Simulation summary

At the DFT (PBEsol) level, Al5 As3 Bi3 In1 (P3m1, no. 156) shows a polycrystalline shear modulus in the Voigt-Reuss-Hill approximation of 25.96 GPa, a Hill-averaged Young's modulus of 66.78 GPa, a single-crystal elastic constant C11 of 90.04 GPa, a single-crystal elastic constant C12 of 36.30 GPa, a single-crystal elastic constant C13 of 28.48 GPa and a single-crystal elastic constant C33 of 101.7 GPa. At the MACE-MPA-0 (machine-learned potential) level, Al4 Cu2 Rh1 (I4/mmm, no. 139) shows a polycrystalline shear modulus in the Voigt-Reuss-Hill approximation of 53.22 GPa, a Hill-averaged Young's modulus of 140.8 GPa, a single-crystal elastic constant C11 of 188.4 GPa, a single-crystal elastic constant C12 of 92.72 GPa, a single-crystal elastic constant C13 of 118.3 GPa and a single-crystal elastic constant C33 of 158.6 GPa. According to MACE-MPA-0 (machine-learned potential), Fe4 Nb5 Pd2 Ti1 (I4/mmm, no. 139) has a polycrystalline shear modulus in the Voigt-Reuss-Hill approximation of 38.64 GPa, a Hill-averaged Young's modulus of 108.0 GPa, a frequency of the highest optical mode at Γ in the computed cell of 286.1 cm-1, an energy of mixing ΔE_mix (reference states: Ti₃Fe₂Pd and Nb₃Fe₂Pd, both in space group P4/mmm) of -12.30 meV per atom, a Poisson's ratio from the Hill-averaged bulk and shear moduli of 0.398 and a v_L (polycrystal) of 5.096 km/s. At the rVV10 level, Ga1 In1 Se1 Te1 (P3m1, no. 156) shows a polycrystalline shear modulus in the Voigt-Reuss-Hill approximation of 13.08 GPa, a Hill-averaged Young's modulus of 33.74 GPa, a single-crystal elastic constant C11 of 60.10 GPa, a single-crystal elastic constant C12 of 19.37 GPa, a single-crystal elastic constant C13 of 12.41 GPa and a single-crystal elastic constant C33 of 39.07 GPa. At the DFT (PBEsol) level, As1 Ge1 Hg2 P3 Sn1 (P1, no. 1) shows a polycrystalline shear modulus in the Voigt-Reuss-Hill approximation of 31.56 GPa, a Hill-averaged Young's modulus of 81.78 GPa, a frequency of the highest optical mode at Γ in the computed cell of 350.8 cm-1, an energy of mixing ΔE_mix (reference states: Hg₂SnGeP₄ and Hg₂SnGeAs₄, both in space group I4̄) of 2.296 meV per atom, a Poisson's ratio from the Hill-averaged bulk and shear moduli of 0.296 and a v_L (polycrystal) of 4.090 km/s. At the rVV10 level, FeC2N2S2 (P-1) shows a polycrystalline shear modulus in the Voigt-Reuss-Hill approximation of 10.98 GPa, a Hill-averaged Young's modulus of 28.49 GPa, a frequency of the highest optical mode at Γ in the computed cell of 2046 cm-1, a maximum site-projected spin moment of 2.917 Bohr magnetons and a Poisson's ratio from the Hill-averaged bulk and shear moduli of 0.298. Measurements on FeC2N2S2 (C2/m) find an ordered moment of 4.95 μB (for Fe, 10 K, neutron powder diffraction). At the PET-OMAD-S (machine-learned potential) level, Au1 Ca1 Si1 (Pmma, no. 51) shows a polycrystalline shear modulus in the Voigt-Reuss-Hill approximation of 28.53 GPa, a Hill-averaged Young's modulus of 75.24 GPa, a Poisson's ratio from the Hill-averaged bulk and shear moduli of 0.319, a v_L (polycrystal) of 3.951 km/s, a shear sound speed (polycrystalline) of 2.039 km/s and a Debye temperature from elastic constants of 244.9 K. According to DFT (PBEsol), Br6 Cd1 Rb1 Sc1 (P312, no. 149) has a polycrystalline shear modulus in the Voigt-Reuss-Hill approximation of 5.11 GPa, a Hill-averaged Young's modulus of 13.62 GPa, a single-crystal elastic constant C11 of 28.35 GPa, a single-crystal elastic constant C12 of 14.26 GPa and a single-crystal elastic constant C13 of 10.08 GPa. According to MACE-MPA-0 (machine-learned potential), Ir4In4AlB (C2/m) has a polycrystalline shear modulus in the Voigt-Reuss-Hill approximation of 54.73 GPa, a Hill-averaged Young's modulus of 145.4 GPa, a frequency of the highest optical mode at Γ in the computed cell of 515.8 cm-1, a Poisson's ratio from the Hill-averaged bulk and shear moduli of 0.328, a v_L (polycrystal) of 4.180 km/s and a shear sound speed (polycrystalline) of 2.113 km/s. At the PET-OMat-S (machine-learned potential) level, Au2 Ba1 Ga1 Mg1 (I4̄m2, no. 119) shows a polycrystalline shear modulus in the Voigt-Reuss-Hill approximation of 15.03 GPa, a Hill-averaged Young's modulus of 40.88 GPa, a single-crystal elastic constant C11 of 65.98 GPa, a single-crystal elastic constant C12 of 41.23 GPa, a single-crystal elastic constant C13 of 41.28 GPa and a single-crystal elastic constant C33 of 59.86 GPa. According to DFT (PBEsol), Be4 K1 Li2 Na1 P4 (C2/m, no. 12) has a polycrystalline shear modulus in the Voigt-Reuss-Hill approximation of 39.44 GPa, a Hill-averaged Young's modulus of 94.57 GPa, a frequency of the highest optical mode at Γ in the computed cell of 671.8 cm-1, an energy of mixing ΔE_mix (reference states: NaLiBe₂P₂ and KLiBe₂P₂, both in space group P3̄m1) of 10.12 meV per atom, a Poisson's ratio from the Hill-averaged bulk and shear moduli of 0.199 and a v_L (polycrystal) of 7.167 km/s. At the PET-OMAD-S (machine-learned potential) level, NbAu (Cmme) shows a polycrystalline shear modulus in the Voigt-Reuss-Hill approximation of 29.45 GPa, a Hill-averaged Young's modulus of 83.49 GPa, a Poisson's ratio from the Hill-averaged bulk and shear moduli of 0.417, a v_L (polycrystal) of 3.847 km/s, a shear sound speed (polycrystalline) of 1.449 km/s and a Debye temperature from elastic constants of 189.8 K. At the PET-OMat-S (machine-learned potential) level, Nb2 Ni1 V3 (R3̄m, no. 166) shows a polycrystalline shear modulus in the Voigt-Reuss-Hill approximation of 53.48 GPa, a Hill-averaged Young's modulus of 145.1 GPa, a single-crystal elastic constant C11 of 227.8 GPa, a single-crystal elastic constant C12 of 126.1 GPa, a single-crystal elastic constant C13 of 138.8 GPa and a single-crystal elastic constant C33 of 264.1 GPa. According to HSE06+D3(BJ), Sc3H2FBr3I3 (Cm) has a polycrystalline shear modulus in the Voigt-Reuss-Hill approximation of 20.42 GPa, a Hill-averaged Young's modulus of 51.75 GPa, a frequency of the highest optical mode at Γ in the computed cell of 1044 cm-1, an energy of mixing ΔE_mix (reference states: ScHBrI and ScFBrI, both in space group R3m) of 0.238 meV per atom and a Poisson's ratio from the Hill-averaged bulk and shear moduli of 0.267. At the EAM (force field) level, Cu1 Pt2 W1 (Pmmm, no. 47) shows a polycrystalline shear modulus in the Voigt-Reuss-Hill approximation of 51.92 GPa, a Hill-averaged Young's modulus of 143.6 GPa, a Poisson's ratio from the Hill-averaged bulk and shear moduli of 0.383, a v_L (polycrystal) of 3.907 km/s, a shear sound speed (polycrystalline) of 1.702 km/s and a Debye temperature from elastic constants of 233.2 K. At the r2SCAN meta-GGA level, BaCa2P2 (P-3m1) shows a polycrystalline shear modulus in the Voigt-Reuss-Hill approximation of 24.48 GPa, a Hill-averaged Young's modulus of 61.58 GPa, a single-crystal elastic constant C11 of 75.38 GPa, a single-crystal elastic constant C12 of 33.20 GPa and a single-crystal elastic constant C13 of 27.58 GPa.